Computed values

Q: What does DFT-PBEsol give for ZrMn6Ge6 (space group #191) (parallel spin configuration)?
A: The average volume per atom is 14 Å3/atom.
In the lab, ZrMn6Ge6 (P6/mmm) shows a volume of 14.27 Å³/atom (diffraction).

Q: What does r2SCAN-L give for tetragonal tungstic oxide (space group #130) ([100] axis strained uniaxially by +3.6%)?
A: The average volume per atom is 14 Å3/atom.
Experiment gives unstrained WO3 (P4/ncc) a volume of 13.74 Å³/atom (diffraction).